Within DFT-LDA, rock-salt SbSc (ε_biax = +0.5% in the (110) plane) is found to have a density of states within about 0.2 eV of the Fermi level of 0.186 states/eV per atom and a mean Fermi velocity of 6.740 10⁵ m/s.
Within DFT-LDA, Pt (Fm-3m) is found to have a density of states within about 0.2 eV of the Fermi level of 1.739 states/eV per atom, a mean Fermi velocity of 4.402 10⁵ m/s, a Drude plasma energy (mean over directions) of 9.055 eV and a resistivity times mean free path, ρλ (mean over directions) of 3.395 10⁻¹⁶ Ω m². In experiments on it, the plasma energy is 5.15 eV (Drude fit by eye to infrared optical constants).
cubic CZr (ε_biax = +0.75% in the (001) plane) was studied in BLYP, where its density of states within about 0.2 eV of the Fermi level equals 0.152 states/eV per atom, its mean Fermi velocity equals 5.493 10⁵ m/s, its Drude plasma energy (mean over directions) equals 2.972 eV, its Drude plasma energy (in the basal plane) equals 2.974 eV, its resistivity times mean free path, ρλ (mean over directions) equals 35.04 10⁻¹⁶ Ω m² and its resistivity times mean free path, ρλ (in the basal plane) equals 34.66 10⁻¹⁶ Ω m².
hexagonal CdCuSi (P63/mmc) was studied in r2SCAN meta-GGA, where its density of states within about 0.2 eV of the Fermi level equals 0.363 states/eV per atom, its Drude plasma energy (mean over directions) equals 8.325 eV, its Drude plasma energy (in the basal plane) equals 7.696 eV, its Drude plasma energy (along c) equals 9.458 eV, its resistivity times mean free path, ρλ (mean over directions) equals 7.991 10⁻¹⁶ Ω m² and its resistivity times mean free path, ρλ (in the basal plane) equals 9.233 10⁻¹⁶ Ω m².
Within DFT-LDA, Heusler AlPd2Sc (Fm-3m) (lattice parameters set to ScPd2Ga values) is found to have a density of states within about 0.2 eV of the Fermi level of 0.466 states/eV per atom and a mean Fermi velocity of 6.333 10⁵ m/s.
YGa2 (P6/mmm) was studied in optB88-vdW, where its density of states within about 0.2 eV of the Fermi level equals 0.405 states/eV per atom and its mean Fermi velocity equals 6.340 10⁵ m/s.
Within WC, hcp Ru (P63/mmc) is found to have a density of states within about 0.2 eV of the Fermi level of 0.766 states/eV per atom and a mean Fermi velocity of 7.013 10⁵ m/s.
Within DFT (PBEsol), B2 RhY (Pm-3m) (remark: doubtful) is found to have a density of states within about 0.2 eV of the Fermi level of 0.522 states/eV per atom and a mean Fermi velocity of 4.914 10⁵ m/s.
Within DFT (PBEsol), alpha-Hf (under 6 GPa pressure) is found to have a density of states within about 0.2 eV of the Fermi level of 0.776 states/eV per atom, a mean Fermi velocity of 3.509 10⁵ m/s, a shear modulus (Hill average) of 58.40 GPa, a Young's modulus (Hill average) of 153.1 GPa, an elastic constant C11 of 215.9 GPa and an elastic constant C12 of 92.23 GPa. Measurements on Hf (P63/mmc) at ambient pressure find a C11 of 181.1 GPa (single crystal, 298 K). Measurements on Hf (hcp, P63/mmc) at ambient pressure find a shear modulus of 56 GPa (polycrystal, 298 K) and a Young's modulus of 141 GPa. Measurements on Hf (α, hcp, P63/mmc) at ambient pressure find a C12 of 77.2 GPa (single crystal, 298 K, adiabatic).
rock-salt LaSb (-3% equibiaxial strain in (001), other strain components zero) was studied in r2SCAN meta-GGA, where its density of states within about 0.2 eV of the Fermi level equals 0.095 states/eV per atom, its energy relative to the unstrained cell equals 32.86 meV/atom and its mean in-plane stress, positive in tension equals -5.394 GPa.
Cu2Al3 (P-3m1) (-2% biaxial strain in the (0001) plane) was studied in DFT (PBE), where its density of states within about 0.2 eV of the Fermi level equals 0.235 states/eV per atom.
Within r2SCAN meta-GGA, D022 Al3Ta (I4/mmm) (under 9 GPa pressure) is found to have a density of states within about 0.2 eV of the Fermi level of 0.122 states/eV per atom.